Simulation summary

crystal  space group  system  measured  theory  remark  result
Ir<sub>2</sub>Co<sub>2</sub>PdAl<sub>5</sub>  C2/m  -  -  PET-OMat-S (machine-learned potential)  -  compression modulus 182 GPa
C<sub>3</sub>H<sub>10</sub>Cl<sub>2</sub>N<sub>2</sub>O<sub>4</sub>  P-1  -  -  rVV10  doubtful  CBM effective mass 1.32 m_e
Fe2PdAl2B2  Cmmm  -1.6% biaxial strain in the (001) plane  -  r²SCAN  -  calculated energy gap 0.0 eV
SrZrIrAl  F-43m  -  -  HSEsol  -  V/N 19 Å^3/atom
BaBiN3  Pm-3m  on the lattice of BaBiO3  -  GGA-PBEsol  -  compression modulus 97 GPa
Ti2VAu  Ama2  -  -  GGA-PBEsol  -  D(E) averaged from about 0.2 eV below to about 0.2 eV above E<sub>F</sub> 0.802 states/eV per atom; G<sub>Hill</sub> 90.79 GPa; Hill Young's modulus E<sub>H</sub> 231.6 GPa; energy difference ΔE with respect to the P42/mmc phase -11.38 meV per atom; VRH Poisson's ratio 0.275; polycrystalline longitudinal elastic wave velocity v<sub>l</sub> 5.593 km s⁻¹
Hf<sub>3</sub>Pb  Cmcm  with the lattice vectors of Hf<sub>3</sub>Sn  -  LAK  -  D(E) averaged from about 0.2 eV below to about 0.2 eV above E<sub>F</sub> 0.672 states/eV per atom
Nb<sub>3</sub>Ta<sub>2</sub>Mo<sub>4</sub>  P-3m1  -  -  GGA-PBEsol  -  G<sub>Hill</sub> 83.82 GPa; Hill Young's modulus E<sub>H</sub> 224.4 GPa; single-crystal elastic constant C11 330.9 GPa; single-crystal elastic constant C12 179.7 GPa; single-crystal elastic constant C13 182.6 GPa; single-crystal elastic constant C33 337.5 GPa
YGaSn  P6/mmm  with the lattice vectors of PuGaSn  -  AM05  -  D(E) averaged from about 0.2 eV below to about 0.2 eV above E<sub>F</sub> 0.491 states/eV per atom
CaAg2GeS4  I-42m  -  -  r²SCAN  -  enthalpy of formation -0.8 eV atom⁻¹
ZrPd<sub>2</sub>In  P4/mmm  -  ZrPd2In (Heusler, Fm-3m): band gap 0 eV (a metal, no gap)  GGA-PBEsol  -  calculated energy gap 0.0 eV
PtPdHgIn  Pmmm  -  -  PET-OMAD-S (machine-learned potential)  -  V/N 17 Å^3/atom
Sr<sub>2</sub>SiGeH<sub>12</sub>  R-3m  biaxial ε<sub>∥</sub> = +2.4%, (0001) plane  -  r²SCAN  -  CBM effective mass 0.33 m_e
TiCoNi  I4mm  P = 7.5 GPa  -  GGA-PBEsol  -  V/N 12 Å^3/atom
FeSi2  Cmce  +3% biaxial strain in the (100) plane  unstrained FeSi2 (Cmce): hole mass 0.9 m_e (multi-band fit to Udono's measured conductivity)  TASK  -  direction-averaged hole mass m<sub>h</sub> (harmonic mean) 0.293 m_e
BaFeS<sub>2</sub>O<sub>8</sub>  P-3m1  -  -  PBEsol+DMFT  -  long-time d-shell moment in the paramagnet (maximum over sites) 3.871 μ_B; maximum instantaneous local moment of a d shell 3.888 μ_B